{"compound": "Li2AgCd", "space_group": "F-43m", "system": "(100) surface, 11.4 Å film", "method": "PBE+D3", "remark": "doubtful: it includes the strain energy of another functional's geometry", "E_surf [J/m2]": 1.0}
{"compound": "Al3B2InN6", "space_group": "No. 1", "method": "GGA-PBE", "computed largest E_g near the Fermi energy [eV]": 3.240, "computed energy gap between occupied and unoccupied states [eV]": 3.240}
{"compound": "Hf2S3Se3Ti", "space_group": "No. 156", "system": "As(S) defect (site 3 of 3), x_As = 16.7%", "method": "PBE+D3(BJ)", "remark": "doubtful", "net spin magnetisation per cell [Bohr magnetons]": 0.163, "max. atomic spin moment m_s [Bohr magnetons]": 0.054}
{"compound": "Sc4S3Se3", "system": "sheet", "method": "RPBE", "E_vac − E_VBM [eV]": 6.4}
{"compound": "Sc3CoC4", "space_group": "Immm", "method": "DFT-LDA", "mean density of states in a window of roughly ±0.2 eV centred on E_F [states/eV per atom]": 0.388}
{"compound": "In2Ga2SSe3", "space_group": "Cm", "method": "HSE06@PBE", "computed energy band gap [eV]": 1.3}
{"compound": "CSi", "space_group": "No. 156", "method": "HSE", "computed largest E_g near the Fermi energy [eV]": 2.687, "computed energy gap between occupied and unoccupied states [eV]": 2.687, "measured": "CSi (6H, P63mc): band gap = 3.0 eV (UV-Vis-NIR transmission)"}
{"compound": "TiSiO4", "space_group": "Cmmm", "system": "(010) surface, 12.5 Å film", "method": "GGA-PBE", "E_vac − E_VBM [eV]": 7.6}